{"compound": "RhPt3", "space_group": "P4/mmm", "method": "r2SCAN meta-GGA", "V/N [Å^3/atom]": 15}
{"compound": "ScGaAl₂N₄ (scandium gallium aluminum nitride)", "space_group": "P3m1", "system": "uniaxially strained by -0.5% along [0001]", "method": "HSE06 hybrid DFT", "theoretical VBM–CBM gap [eV]": 4.2}
{"compound": "Hg₂SnSiAs₄", "space_group": "I4̄", "method": "DFT-LDA", "ΔEf [eV per atom]": 0.0}
{"compound": "CGeSi₃", "space_group": "R3m", "method": "AM05", "remark": "doubtful: it includes the strain energy of another functional's geometry", "ΔEf [eV per atom]": 0.4}
{"compound": "Ba₂P (barium phosphide)", "space_group": "Pnnm", "method": "PET-OMat-S (machine-learned potential)", "lowest zone-center optical phonon frequency (negative if imaginary) [1/cm]": 44.13}
{"compound": "MoAs2", "space_group": "Fd-3m", "method": "HSE06 hybrid DFT", "theoretical VBM–CBM gap [eV]": 0.0, "observed": "MoAs2 (C2/m): band gap = 0 eV (a metal, no gap)"}
{"compound": "CsCl-type iron monosilicide", "system": "+2% (111) biaxial strain, out-of-plane dimension fixed", "method": "PET-MAD-S 1.6 (machine-learned potential)", "strain energy [meV atom⁻¹]": 13.10, "half-trace of the in-plane stress tensor (compression negative) [GPa]": 9.850}
{"compound": "MgIrNi2C", "space_group": "P4/mmm", "method": "r2SCAN meta-GGA", "ΔEf [eV per atom]": -0.2}
{"compound": "Cu₃Te₂ (copper telluride)", "space_group": "R32", "system": "at the lattice parameters of Pd₃Te₂", "method": "HSE06 hybrid DFT", "theoretical VBM–CBM gap [eV]": 0.0}
{"compound": "V₂CrS₆ (vanadium chromium sulfide)", "space_group": "P3̄1m", "method": "HSE12", "theoretical VBM–CBM gap [eV]": 0.0}
{"compound": "CsCd₄As₃ (cesium cadmium arsenide)", "space_group": "P4/mmm", "method": "DFT-LDA", "remark": "doubtful: it includes the strain energy of another functional's geometry", "ΔEf [eV per atom]": -0.2}
{"compound": "Ir-Pb compound IrPb", "space_group": "P6₃/mmc", "method": "PET-OMAD-S (machine-learned potential)", "V/N [Å^3/atom]": 21, "observed": "volume = 19.21 Å³/atom (diffraction)"}
{"compound": "Y-In-Al compound YIn₂Al", "space_group": "P4/mmm", "method": "HSE06 hybrid DFT", "ΔEf [eV per atom]": -0.5}
{"compound": "Al₇P₃As₃Sb", "space_group": "R3m", "method": "HISS+SOC", "theoretical Eg^dir [eV]": 1.566}
{"compound": "Li₄BaSb₂ (lithium barium antimonide)", "space_group": "R3̄m", "method": "PET-OMAD-S (machine-learned potential)", "ΔEf [eV per atom]": -0.8}
{"compound": "ZrPd₃B (zirconium palladium boride)", "space_group": "Pm3̄m", "method": "HSE06 hybrid DFT", "theoretical VBM–CBM gap [eV]": 0.0}